When NaSnF2Br (space group P21/m) is calculated with rSCAN (remark: doubtful), the mean electron mass is 0.68 electron masses.
When In$_2$AlP$_3$(110) surface (space group Cmc2$_1$) (thickness t = 11.9 Å) is calculated with HSE12, the theoretical band gap is 2.64 eV.
We ran r²SCAN on a Zn dopant on a Pt site (next to 6 Pt and 6 Rh) in Rh$_3$Pt$_5$ (space group I4/mmm) (substitution level 1/20) and found that its density of states within about 0.4 eV of the Fermi level is 1.421 states/eV per atom.
We ran GGA-PBEsol on a Mg dopant on a Zn site (site 2 of 2) in Y$_4$Zn$_3$Al (space group R$\bar{3}$m) (16.7% Mg doping) and found that its density of states within about 0.4 eV of the Fermi level is 0.805 states/eV per atom.
When the neutral O vacancy (site 1 of 2) in Ba$_5$LaO$_6$ (space group C2/m) (vs. pure elements, 36 atoms/cell) is calculated with r²SCAN, the defect formation energy is 6.69 eV.
When Nb$_5$Ir$_4$Pd(101) surface (space group P4/mmm) (thickness t = 8.4 Å) is calculated with r²SCAN, the surface energy is 2.75 J/m².
We ran HSE06 on a Ca dopant on a Cd site in cinnabar CdTe (space group P3$_1$21) (substitution level 1/12) and found that its theoretical widest gap near the Fermi level is 1.066 eV and its theoretical gap between filled and empty levels is 1.066 eV. When undoped CdTe (phase not stated) is measured, the band gap is 1.5 eV (bulk crystal).
We ran r²SCAN on a slab cut parallel to the (010) plane of Ni$_5$Si (thickness ~11 Å, Pt replacing the outermost Ni atoms) and found that its net moment is 0.27 μB per atom.
When LaCoPO(100) surface (space group P4/nmm) (thickness t = 9.7 Å) is calculated with MS0, the theoretical band gap is 0.00 eV. Experimentally, bulk LaCoPO (P4/nmm) has a band gap of 0 eV (metallic, no gap).
When MgSc$_5$Ni$_4$(110) surface (space group P4/mmm) (thickness t = 6.7 Å) is calculated with HISS (remark: doubtful), the density of states within about 0.2 eV of the Fermi level is 0.483 states/eV per atom.
When the (010) surface of CdZn4S3Te2 (space group Imm2) (8.1 Å film) is calculated with MACE-MPA-0+D3(BJ) (machine-learned potential), the surface energy is 0.46 J/m².
When a Nb dopant on a Ni site in L12 Ni$_3$Ge (substitution level 1/24) is calculated with HSE06, the substitution energy is 0.67 eV.